Simulation summary

Ti2Ir3Ga (space group C2/m), (310) surface by RPBE → adsorption energy of CO by RPBE -1.45 eV
Pb12O17 (space group P2/m) by r²SCAN → shear modulus 17 GPa, Young's modulus 46 GPa
HfV10O27 (space group P1) by HSE → volume 19.9 Å³ per atom
Sc2BiSe (space group R-3m), (10-14) surface by r²SCAN → surface energy 0.45 J/m²
Ti17Ta3PtAu11C16 (space group P3m1) by r²SCAN → volume 12.8 Å³ per atom
SrCaSn (space group Pnma) by DD-r²SCANH with spin-orbit coupling → computed band gap 0.78 eV
Zn5Te4Se (space group P3m1) by r²SCAN+rVV10 → shear modulus 25 GPa, Young's modulus 65 GPa
KPbBiTeO6 (space group R-3) by HSE → computed band gap 3.97 eV
Mn(H2PO4)2 (space group C2/c) by r²SCAN+U+rVV10 → formation energy -1.88 eV per atom
PbPtTeO6 (space group P-31c) by DD-RSH-CAM with spin-orbit coupling → computed band gap 3.94 eV
VRe4C3 (space group P-6m2) by r²SCAN → magnetic moment 0.00 μB per atom
NaTa2N3 (space group P6_3/mmc) by r²SCAN → bulk modulus 189 GPa
Zr3Ta2Ga3C (space group P6_3/mcm) by GGA-PBEsol → computed band gap 0.00 eV
Tl2Ru2O7 (space group Fd-3m), neutral oxygen vacancy defect, oxygen chemical potential at its upper limit by r²SCAN → formation energy 0.15 eV
lanthanum sulfochloride (space group P4/nmm) by an estimate of Ce³⁺'s light (PBEsol ΔSCF and a learned potential's force constants) → estimated Stokes shift of Ce³⁺ 0.13 eV, estimated width of each of Ce³⁺'s two emission bands at 300 K 147 meV
beryllium selenide (space group R3m) by HSE → computed least direct gap 5.06 eV; vs lab value: BeSe (zincblende, F-43m): smallest direct gap 5.5 eV (direct gap at zone centre)
Tl2Te (space group Fm-3m) by GGA-PBEsol → bulk modulus 23 GPa
LiCaAs (space group P4/nmm) by r²SCAN+rVV10 → volume 20.5 Å³ per atom
Pt2ZnAl (space group P21), (001) surface by r²SCAN+rVV10 → surface energy 1.71 J/m²
NaHf5Ta3Sb4S24 (space group P312), (0001) face by r²SCAN → ionization energy 5.56 eV
TiGe2Si9N16 (space group Pm), (30-1) face by r²SCAN (remark: may be polar) → surface energy 2.18 J/m²
(CS2)(S12) (space group R-3m), (01-11) face by r²SCAN+rVV10 → surface energy 0.15 J/m²
ZrInAl2 (space group I4/mmm), (101) face by r²SCAN → work function 4.30 eV
Ba4WO7 (space group C2/c) by HSE → magnetic moment 0.00 μB per atom
Mg3ZnSe4 (space group I-42m) by r²SCAN+rVV10 → bulk modulus 54 GPa
Ag2IF (space group Cmce) by r²SCAN+rVV10 → volume 20.8 Å³ per atom
Ba2MgHgP2F2 (space group P-4m2), fluorine vacancy defect by the study of a defect in DD-RSH-CAM (with r²SCAN+rVV10's lattice and size correction) → defect's donor level by DD-RSH-CAM, below the conduction-band bottom 0.22 eV, distance of the anion vacancy's deepest level from a band edge, by DD-RSH-CAM 0.22 eV
CsBa2W2ReO12 (space group P2/c) by HSE → computed least direct gap 4.81 eV
BiMnSbS4 (space group Cmc2_1) by r²SCAN+rVV10 → volume 23.3 Å³ per atom
CaRh2Ga2 (space group I4/mmm), (105) face by r²SCAN → surface energy 1.30 J/m²
K2MgAuAs (space group P6_3/mmc) by r²SCAN → formation energy -0.53 eV per atom
Cs2Cu3O4 (space group C2/m) by r²SCAN+U+rVV10 (remark: the magnetic order is undecided) → largest atomic moment 0.63 μB, magnetisation 0.07 T, size of the spin polarisation at Fermi level 55 %